Calculated properties

Compound  Space group  Functional  Formation energy [eV atom⁻¹]  observed
lutetium neptunium oxide (LuNpO4)  #141  HSE06 hybrid DFT  -3.42  -
niobium gallium carbide (Nb4GaC3)  #194  r2SCAN meta-GGA  -0.66  -
Bi5Sb3O16  #2  HSE06 hybrid DFT  -1.23  -
In2Ga4Al2SbAs7  #6  r2SCAN+rVV10  -0.41  -
SbF3 (Swarts reagent)  #40  r2SCAN+rVV10  -2.51  formation enthalpy -916 kJ/mol, or -2.37 eV/atom (298 K)
InSbSe  #156  r2SCANh  -0.47  -
Sc3C2Cl  #194  r2SCAN meta-GGA  -1.21  -
calcium lanthanum silicide (Ca2La3Si3)  #193  DFT (PBEsol)  -0.57  -
lead cadmium hafnium oxide (PbCd2HfO6)  #146  r2SCAN meta-GGA  -1.92  -
AlB2-type scandium diboride  -  r2SCAN meta-GGA  -0.91  formation enthalpy -307 kJ/mol (298 K, solute-solvent drop calorimetry)
lead magnesium niobium oxide (Pb2MgNb2O10)  #4  r2SCAN meta-GGA  -2.14  -
Ca-Hg-Al compound Ca2HgAl  #225  r2SCAN meta-GGA  -0.39  -